Computed values

LDA predicts that N6 Sc5 Ti1 in P3̄m1, trigonal has a computed band-gap energy of 0.00 eV. PBE+D3(BJ) predicts that S1 Se1 Sn1 in Cm, monoclinic ((001) biaxial strain, ε = +0.8%) has an average volume per atom of 24.3 Å3/atom. LDA predicts that Cd1 Cl8 Li6 in Fm3̄m, cubic has a computed minimum direct energy gap of 3.836 eV. PBE gives K1 La1 O6 Sn2 in P4/mmm, tetragonal (remark: doubtful: it includes the strain energy of another functional's geometry) an E_f of -2.10 eV/atom. PBEsol predicts that Bi1 Br6 Cs2 Na1 in Fm3̄m, cubic has a frequency of the lowest Γ-point optical mode (negative values denote imaginary frequencies) of -25.71 cm⁻¹, an ε∞ (isotropic average) of 3.581, a long-wavelength index of refraction (isotropic average) of 1.892 and a birefringence Δn (ne − no) of 0.000. PET-OMat-S (machine-learned potential) gives In4Al2N3Sb3 in P3m1 a frequency of the lowest Γ-point optical mode (negative values denote imaginary frequencies) of 14.74 cm⁻¹. PBE predicts that ordered Ta₀.₅Nb₀.₅N in C2/m, monoclinic has a density of states within about 0.2 eV of the Fermi energy of 0.190 states/eV per atom. PET-OMat-S (machine-learned potential) gives Ba1 F6 Sn1 in R3̄, rhombohedral an average volume per atom of 23.4 Å3/atom. PBEsol+D3(BJ)-ATM predicts that B3 BeS (uniaxial [001] strain of -1%) has an electron effective mass m* of 0.36 m₀. SevenNet-l3i5 (machine-learned potential) predicts that Co1 Cu1 Fe1 Pd1 in Pmmm, orthorhombic (remark: doubtful: it relaxed to a cell whose proportions differ from the given one's by over 8%) has a frequency of the lowest Γ-point optical mode (negative values denote imaginary frequencies) of 55.74 cm⁻¹. r2SCAN+D3(BJ) predicts that B3 N4 Sb1 in Pmm2, orthorhombic has a density of states within about 0.2 eV of the Fermi energy of 0.207 states/eV per atom. PBEsol gives α-NiS ((112̄0) biaxial strain, ε = +2.4%) a cell length a of 3.442 angstrom, a cell length c of 5.200 angstrom, a calculated density of 5.814 g cm⁻³, a mean NN distance of 2.329 angstrom, a shortest bond length from S to its first coordination sphere of 2.329 angstrom and a d_max from S to its first coordination shell of 2.397 angstrom. Measurements on unstrained NiS (NiAs type, P63/mmc) find a density of 5.5 g/cm³. Measurements on unstrained NiS (α, NiAs type, P63/mmc) find a = 3.439, c = 5.351 Å (298 K). PBE predicts that C3 Si1 Ta2 V2 in R3m, rhombohedral has a density of states within about 0.2 eV of the Fermi energy of 0.604 states/eV per atom. HSE06@PBE predicts that Li1 Na1 Nb1 O6 Ta1 in R3, rhombohedral has a computed minimum direct energy gap of 6.200 eV. PET-OMAD-S (machine-learned potential) gives TiMoC2 in P4/mmm an average volume per atom of 10.0 Å3/atom. rVV10 predicts that an isolated sheet of Br1 I1 Nb1 O1 has a computed band-gap energy of 0.79 eV. PBEsol predicts that ordered CdSe₀.₅Te₀.₅ in P3m1, trigonal (uniaxial [11̄00] strain of -2%) has an average volume per atom of 30.7 Å3/atom. PBE0@PBE predicts that Sr2AlNbO6 in P4/mmm (+0.8% biaxial strain in the (001) plane) has a computed band-gap energy of 3.21 eV. PBEsol gives 2H-ZnS (remark: without LO-TO splitting) a maximum zone-center phonon frequency (no LO-TO splitting) of 336 cm⁻¹. When ZnS (F-43m) is measured, the highest zone-centre phonon is 278 cm⁻¹ (at 16 K, by Raman scattering). PET-MAD-S 1.6 (machine-learned potential) gives nitratine (NaNO₃) ((0001) biaxial strain, ε = -1%) (remark: without LO-TO splitting) a maximum zone-center phonon frequency (no LO-TO splitting) of 1370 cm⁻¹. Measurements on NaNO3 (R-3c) find a highest zone-centre phonon of 1384 cm⁻¹ (powder, film, micro-Raman). EAM (force field) gives TiWAl6 in P4/mmm (-2.4% biaxial strain in the (001) plane) an E_strain of 6.004 meV atom⁻¹ and a mean in-plane stress σ∥ (positive = tensile) of -2.442 GPa. PBE+D3 predicts that ordered In₀.₅Al₀.₅P in P4̄m2, tetragonal has an electron effective mass m* of 0.15 m₀. PET-OMat-S+D3(BJ) (machine-learned potential) gives Ca2NH in P-3m1 (-2% uniaxial strain along [0001]) an average volume per atom of 15.4 Å3/atom. As measured, unstrained Ca2NH (Fd-3m) has a volume of 16.28 Å³/atom (293 K, diffraction). PBE gives ordered In₀.₂₅Al₀.₇₅P in P3m1, trigonal an electron effective mass m* of 0.39 m₀. PBEsol gives CsI in Fm-3m (+2% biaxial strain in the (111) plane) a frequency of the lowest Γ-point optical mode (negative values denote imaginary frequencies) of 58.17 cm⁻¹, an ε∞ (isotropic average) of 2.857, a long-wavelength index of refraction (isotropic average) of 1.690 and a birefringence Δn (ne − no) of -0.010. Experiment gives unstrained CsI (Pm-3m) an electronic permittivity of 3 (mid-infrared, as embedding medium) and a refractive index of 1.8063 (at 500 nm, 297 K). PBE predicts that R8 Si in R-3 has an average volume per atom of 18.2 Å3/atom. Measurements on Si (Fd-3m) find a volume of 20.02 Å³/atom (diffraction). LDA gives B1 N1 in Fmm2, orthorhombic ((010) biaxial strain, ε = +4.5%) a computed minimum direct energy gap of 4.098 eV. Experiment gives B1 N1 (hexagonal (layered), P63/mmc) a smallest direct gap of 6.42 eV (film, 300 K, photocurrent excitation spectroscopy). PBEsol gives Li2NbBiO6 in R3 (-1% biaxial strain in the (0001) plane) a strain perpendicular to the (0001) plane of 0.396 %. PBE gives Ga3 Li1 in Pm3̄m, cubic ((111) biaxial strain, ε = -2.4%) a frequency of the lowest Γ-point optical mode (negative values denote imaginary frequencies) of 91.56 cm⁻¹. rVV10 gives Co4 Mn2 Sb1 Si1 in R3̄m, rhombohedral an average volume per atom of 12.6 Å3/atom. revTPSS predicts that As1 Bi3 Mn4 in P6̄m2, hexagonal (same cell size and shape as Mn₄Sb₃As) has a density of states at the Fermi level of 0.504 states/eV per atom, a spin polarization around the Fermi energy of -13.49 % and a largest local magnetic moment (spin contribution) of 3.285 μB. r2SCAN predicts that Bi1 O3 Sc1 in R3m, rhombohedral (external pressure of 5 GPa) has a frequency of the lowest Γ-point optical mode (negative values denote imaginary frequencies) of 142.8 cm⁻¹, an ε∞ (isotropic average) of 4.985, a long-wavelength index of refraction (isotropic average) of 2.233 and a birefringence Δn (ne − no) of -0.074.